First-principles data

When HfFeCoIn (F-43m) (on the lattice of TiFeCoIn) is calculated with r2SCAN meta-GGA (remark: doubtful), the density of states within about 0.2 eV of the Fermi level is 0.157 states/eV per atom, the mean Fermi velocity is 2.454 10⁵ m/s and the largest spin moment on one atom is 0.535 μB.
We ran GGA-PBEsol on manganese molybdenum iron arsenide (MnMoFe$_{2}$As$_{4}$) (#6) and found that its formation energy is -0.25 eV/atom.
When WSeTe (P1) is calculated with DFT-LDA (remark: doubtful: it includes the strain energy of another functional's geometry), the energy relative to the C2/m order is 43.01 meV/atom.
We ran r2SCAN meta-GGA on the V-Ni compound V$_{7}$Ni (#139) and found that its volume is 12.8 Å³/atom.
We ran r²SCAN+rVV10 on Ag$_{4}$Cl$_{2}$IBr (#82) and found that its calculated band gap is 1.57 eV.
We ran vdW-DF-cx on Au3Cu4Si (P4/mmm) (at 9 GPa) and found that its density of states within about 0.2 eV of the Fermi level is 0.286 states/eV per atom.
We ran MACE-MPA-0 (machine-learned potential) on Na2LiFeH6 (P-3m1) and found that its volume is 10.9 Å³/atom.
We ran AM05 on La$_{2}$Sc$_{2}$HfZrPt$_{4}$ (#21) and found that its calculated band gap is 0.00 eV.
We ran HSE06 hybrid DFT on magnesium ruthenium oxide (MgRuO$_{4}$) (#141) and found that its onset of strong absorption (10 per μm) is 2.579 eV, its reflectance at 589 nm is 17.05 %, its refractive index at 589 nm is 2.406, its extinction coefficient at 589 nm is 0.001, its refractive index at 193 nm is 2.329 and its extinction coefficient at 193 nm is 1.092.
When scandium tantalum iron germanide (ScTaFeGe$_{2}$) (#12) is calculated with HSE06 hybrid DFT, the formation energy is -0.28 eV/atom.
We ran r2SCAN meta-GGA on Ca$_{2}$AuO$_{2}$I (#166) (+0.75% biaxial strain in the (10-10) plane) and found that its calculated smallest direct gap is 3.112 eV.
We ran GGA-PBEsol on magnesium cobalt nickel oxide (MgCoNi$_{3}$O$_{8}$) (#166) and found that its density of states within about 0.4 eV of the Fermi level is 0.678 states/eV per atom.
We ran HSE06+D3(BJ) on Sr$_{3}$Bi$_{2}$O$_{4}$Te$_{2}$ (#166) and found that its volume is 20.6 Å³/atom.
We ran HSE06 hybrid DFT on hexagonal CdSe and found that its electron effective mass is 0.11 m_e. In the lab, it shows an electron mass of 0.13 m_e (wurtzite, 300 K).
When Re$_{2}$VS$_{4}$Te$_{2}$ (#156) is calculated with r²SCAN+D3(BJ), the volume is 21.1 Å³/atom.
We ran v2-sregTM on the Pt-Rh-Ni-Al compound PtRhNiAl$_{3}$ (#99) (-1.2% uniaxial strain along [110]) and found that its density of states within about 0.2 eV of the Fermi level is 0.331 states/eV per atom.
When CsTiS2 (R3m) is calculated with GGA-PBEsol, the bulk modulus is 53 GPa.
When HfAlNbN3 (P-3m1) (P-3m1 order with 0% unlike pairs) is calculated with HSE12s, the calculated band gap is 0.00 eV.
We ran r2SCAN meta-GGA on C7H5N3S6 (P-1) (remark: doubtful: it includes the strain energy of another functional's geometry) and found that its formation energy is 0.22 eV/atom.
When CaPdCl4 (I4/mcm) (on the lattice of CaCuCl4) is calculated with HSE06 hybrid DFT, the calculated band gap is 2.37 eV.
We ran Stillinger-Weber (force field) on Cd$_{8}$S$_{5}$Se$_{2}$Te (#156) and found that its volume is 26.5 Å³/atom.
When the Hf-Ti-Sn compound HfTi$_{5}$Sn$_{4}$ (#83) (+1.5% biaxial strain in the (001) plane, other dimensions held) is calculated with MACE-MPA-0 (machine-learned potential), the energy relative to the unstrained cell is 6.872 meV/atom and the mean in-plane stress, positive in tension is 3.526 GPa.
We ran r2SCAN meta-GGA on Ba2YNbO6 (Fm-3m) (+1.6% biaxial strain in the (001) plane) and found that its lowest optical phonon at the zone centre (negative if imaginary) is -79.37 cm⁻¹.
We ran GGA-PBEsol on manganese iron gallium oxide (Mn$_{6}$FeGaO$_{2}$) (#225) (remark: doubtful: the run may have ended in a false, metastable or unconverged electronic or spin state) and found that its density is 7.145 g/cm³, its mean distance to the nearest neighbour is 2.079 Å, its lattice constant a is 7.679 Å and its mean distance from the O site to its 6 nearest neighbours is 1.920 Å.
When scandium titanium niobium germanide (Sc$_{2}$TiNbGe$_{2}$) (#115) is calculated with HSE06 hybrid DFT (remark: doubtful: it includes the strain energy of another functional's geometry), the formation energy is -0.80 eV/atom.
When C$_{22}$H$_{18}$O$_{2}$ (#2) (at 2 GPa) is calculated with CHGNet 0.3.0+D3(BJ) (machine-learned potential) (remark: doubtful: it relaxed to a cell whose proportions differ from the given one's by over 8%), the volume is 7.7 Å³/atom. Experiment gives C22H18O2 (P-1) at ambient pressure a volume of 9.35 Å³/atom (100 K, diffraction).
When Hf2Ti4AuSb (Pm) is calculated with PET-OMat-S (machine-learned potential), the formation energy is -0.34 eV/atom.
We ran HSE06 hybrid DFT on LiZrPtIn (P4/nmm) (remark: doubtful: it includes the strain energy of another functional's geometry) and found that its formation energy is -0.76 eV/atom.
We ran rVV10 on alpha-PbO (P4/nmm) (+1% uniaxial strain along [110]) and found that its calculated band gap is 1.22 eV. Experimentally, unstrained PbO (tetragonal alpha-PbO, P4/nmm) has a band gap of 1.9 eV (optical measurement).
When the Ti-Cu-Al compound Ti$_{2}$CuAl (#47) is calculated with PET-OMat-S (machine-learned potential), the lowest optical phonon at the zone centre (negative if imaginary) is 90.15 cm⁻¹.
When the Pt-Pd-Cu compound PtPdCu$_{3}$ (#44) is calculated with MACE-MPA-0 (machine-learned potential), the bulk modulus is 160 GPa.
We ran r2SCAN meta-GGA on the Pd-Au-In compound Pd$_{3}$Au$_{3}$In$_{2}$ (#47) (-0.5% uniaxial strain along [001]) and found that its energy relative to the unstrained cell is 0.129 meV/atom and its uniaxial stress, positive in tension is -0.331 GPa.